First-principles data

r²SCAN run on Cl₆GaSb (No. 148) finished: volume = 24 Å³/atom [measured: Cl6GaSb (P21/c): volume = 29.48 Å³/atom (diffraction)]
GW (G₀W₀@r²SCAN) run on C₁₄H₄S₁₂ (No. 4), -0.8% uniaxial strain along [100] finished: computed band gap = 3.0 eV